Simulation summary

Crystal, Space group, System, Method, Result, measured
FePt (iron platinum), "P4/mmm, #123", lattice parameters set to TaPt values, DFT-HSE06, DOS near EF (about ±0.2 eV) 0.483 states/eV per atom; spin polarization P close to the Fermi level -45.56 %; max. atomic spin moment ms 3.580 Bohr magnetons, "FePt (P4/mmm): ordered moment 2.8 μB (for Fe, by neutron diffraction, on a bulk sample)"
Ta6GaSi, "Pm-3, #200", -, HISS, DOS near EF (about ±0.2 eV) 0.999 states/eV per atom, -
AlNi2Cu3, "P6/mmm, #191", -, DFT-PBEsol, DOS near EF (about ±0.2 eV) 0.477 states/eV per atom; shear modulus (VRH average) 61.79 GPa; E_Hill 164.3 GPa; C11 253.4 GPa; C12 144.2 GPa; C13 85.91 GPa, -
Ti2GeC, "R-3m, #166", -, DFT-PBEsol, "DOS near EF (about ±0.2 eV) 0.525 states/eV per atom; mean Fermi speed 3.802 10⁵ m/s; direction-averaged Drude plasma frequency 4.437 eV; ωp (basal plane) 4.724 eV; unscreened plasma frequency along c 3.800 eV; product of resistivity and electron mean free path, averaged over directions 12.23 10⁻¹⁶ Ω m²", -
Cr2MoFe, "Fm-3m, #225", lattice parameters set to V2MoFe values, DFT-PBEsol, DOS near EF (about ±0.2 eV) 1.172 states/eV per atom; spin polarization P close to the Fermi level 47.16 %; max. atomic spin moment ms 2.063 Bohr magnetons, -
AgInSb, "Ima2, #46", -, DFT-HSE06, DOS near EF (about ±0.2 eV) 0.369 states/eV per atom, -
TiAs (titanium arsenide), "P63/mmc, #194", uniaxial strain ε = +3% along [11-20], DFT-r2SCAN, "DOS near EF (about ±0.2 eV) 0.480 states/eV per atom; E_strain 7.377 meV/atom; uniaxial stress (+ tensile, − compressive) 4.525 GPa", -
AlGa3N2As2, "P3m1, #156", -, r2SCAN-L, DOS near EF (about ±0.2 eV) 0.075 states/eV per atom, -
L12 Ni3Pd, Pm-3m, -, DFT (LDA), DOS near EF (about ±0.2 eV) 1.653 states/eV per atom; spin polarization P close to the Fermi level -75.53 %; max. atomic spin moment ms 0.654 Bohr magnetons, -
Pt3Zn, Cmmm, -, DFT-PBEsol, "DOS near EF (about ±0.2 eV) 0.682 states/eV per atom; mean Fermi speed 5.308 10⁵ m/s; direction-averaged Drude plasma frequency 7.103 eV; product of resistivity and electron mean free path, averaged over directions 6.502 10⁻¹⁶ Ω m²", -
TiW2CN2, "Amm2, #38", -, DFT-PBEsol, DOS near EF (about ±0.2 eV) 0.073 states/eV per atom; shear modulus (VRH average) 252.4 GPa; E_Hill 611.9 GPa; Poisson's ratio νH in the Hill approximation 0.212; longitudinal wave velocity of the polycrystalline aggregate 7.400 km/s; S-wave velocity of the polycrystalline material 4.472 km/s, -
Al2PSb, C2/m, -, DFT-r2SCAN, DOS near EF (about ±0.2 eV) 0.332 states/eV per atom; mean Fermi speed 8.945 10⁵ m/s, -
Ni3Sn, "I4/mmm, #139", "biaxially strained by -3% in the (110) plane, cell otherwise fixed", r2SCAN+rVV10, DOS near EF (about ±0.2 eV) 0.542 states/eV per atom; mean Fermi speed 4.608 10⁵ m/s; E_strain 33.87 meV/atom; mean in-plane stress (negative in compression) -15.52 GPa, -
Pt5InGa, "P4/mmm, #123", -, WC, DOS near EF (about ±0.2 eV) 0.708 states/eV per atom, -
Hf2TaVC4, "Cmmm, #65", lattice parameters set to Hf2TaNbC4 values, WC, DOS near EF (about ±0.2 eV) 0.436 states/eV per atom, -
ZrAgCu4, "F-43m, #216", -, DFT (LDA), DOS near EF (about ±0.2 eV) 0.547 states/eV per atom, -
Ca4Cu3AuGa2, Cm, -, DFT-r2SCAN, DOS near EF (about ±0.2 eV) 0.455 states/eV per atom, -
Lu2NiZn, Amm2, -, DFT-r2SCAN, DOS near EF (about ±0.2 eV) 0.735 states/eV per atom; mean Fermi speed 3.515 10⁵ m/s, -
Ti5Ru, Cmmm, +3% uniaxial strain along [100], TM, DOS near EF (about ±0.2 eV) 1.236 states/eV per atom, -
Zr2HfIn3, "P4/mmm, #123", -, r2SCAN+SOC, DOS near EF (about ±0.2 eV) 0.558 states/eV per atom, -
Mg2Cu3As, R-3m, -, HISS, DOS near EF (about ±0.2 eV) 0.241 states/eV per atom, -
PdPtSb2, "P-3m1, #164", -, DFT-r2SCAN, "DOS near EF (about ±0.2 eV) 0.457 states/eV per atom; direction-averaged Drude plasma frequency 6.287 eV; ωp (basal plane) 6.481 eV; unscreened plasma frequency along c 5.880 eV; product of resistivity and electron mean free path, averaged over directions 10.98 10⁻¹⁶ Ω m²; resistivity–mean free path product in the basal plane 10.49 10⁻¹⁶ Ω m²", -
SrMg2Al2, I4/mmm, -, optB86b-vdW, DOS near EF (about ±0.2 eV) 0.487 states/eV per atom, -
Nb2Pd, "I4/mcm, #140", "biaxially strained by -2.4% in the (001) plane, cell otherwise fixed", DFT-HSE06, DOS near EF (about ±0.2 eV) 0.854 states/eV per atom; E_strain 31.39 meV/atom; mean in-plane stress (negative in compression) -12.81 GPa, -